Calculated properties

CuGaSSe (Cc) | PBEsol | hole conductivity effective mass (directional harmonic mean): 0.225 m_e | polycrystalline shear modulus in the Voigt-Reuss-Hill approximation: 34.00 GPa | polycrystalline Young's modulus (Hill): 89.11 GPa | Hill-averaged Poisson ratio: 0.310 | v$_{L}$ (polycrystal): 4.917 km s⁻¹
Ni3TeO6 (R3), Al substituting for Ni (site 3 of 3), 1 in 12 | r2SCAN+rVV10 (remark: doubtful: the moment doesn't fit the electron count, so bands are partly filled on this k-mesh) | cell spin magnetic moment: 5.519 μB | largest local spin magnetic moment μ$_{spin}$: 1.632 μB
wurtzite SiGe (P63mc), (11-20) surface, 7.8 Å film, hydrogen-capped | HSE06 | theoretical VBM–CBM gap: 2.36 eV; vs measured: Si0.5Ge0.5 (alloy, amorphous): optical gap = 1.43 eV (film, hydrogenated a-Si,Ge:H, about 50 at.% Ge, magnetron sputtered, Tauc plot)
Sb$_{2}$Se$_{2}$Te (R$\bar{3}$m), 2D sheet, 1 ML | HSE03 | theoretical smallest direct gap: 1.227 eV
HgZnS$_{2}$ (P3m1), Al$_{\mathrm{Zn}}$ defect, 1 out of 9 | PBEsol | a-axis lattice constant: 3.954 Å | c-axis length: 6.633 Å | average distance from the dopant site to its 4 nearest neighbors: 2.312 Å | lattice volume change on a per-atom basis: 1.190 %
Sb2SeTe2 (R3m), sheet, 1 layer | r2SCAN+D3(BJ) (remark: doubtful) | E$_{vac}$ − E$_{VBM}$: 5.57 eV
Ge$_{7}$Si$_{3}$ (Cm), Sb$_{\mathrm{Ge}}$ defect (site 1 of 7), 1 out of 21 | SevenNet-l3i5 (machine-learned potential) | substitution energy: 0.57 eV
AlN (F$\bar{4}$3m) | PBEsol | theoretical smallest direct gap: 4.152 eV; vs measured: AlN (F-43m): smallest direct gap = 5.93 eV (film, spectroscopic ellipsometry)